Calculated properties

When CoRh6Au (P4/mmm) is calculated with r2SCAN meta-GGA (remark: not the ground state), the V/N is 13.9 Å3/atom. When K2VBr6 (Fm-3m) (spins alternating (111) planes) is calculated with DFT (PBEsol), the V/N is 29.2 Å3/atom. Measurements on Na2ZnBr4 (Pnma) find a volume of 29.81 Å³/atom (diffraction). We ran HSE06 hybrid DFT on Na2ZnBr4 (Cmmm) and found that its V/N is 28.7 Å3/atom. When Ge2BiSbTe6 (Cm) is calculated with DFT (PBEsol), the V/N is 29.3 Å3/atom. We ran SevenNet-0 (machine-learned potential) on Li2HgGeS3Se (Cc) and found that its V/N is 23.2 Å3/atom. Experiment gives unstrained WSi2 (I4/mmm) a volume of 13.48 Å³/atom (diffraction). When C40 tungsten silicide ([0001] axis strained uniaxially by +1%) is calculated with DFT-LDA, the V/N is 13.1 Å3/atom. We ran r2SCAN+D3(BJ) on HfVTi3S10 (P3m1) and found that its V/N is 19.3 Å3/atom. When Li4Ba2SrCaP4 (C2/m) is calculated with DFT (PBEsol), the V/N is 22.4 Å3/atom. We ran DFT (PBEsol) on InBi3Se2Te4 (Imm2) and found that its V/N is 30.1 Å3/atom. We ran DFT (PBEsol) on Cs2AuBi (Cmcm) (under biaxial strain of -1.5% in the (001) plane) and found that its V/N is 41.7 Å3/atom. When Pt4NiCu5 (P4/mmm) (under biaxial strain of +1% in the (001) plane) is calculated with DFT (PBEsol), the V/N is 12.8 Å3/atom. We ran HSE06 hybrid DFT on ScSiO (R-3m) and found that its V/N is 14.6 Å3/atom.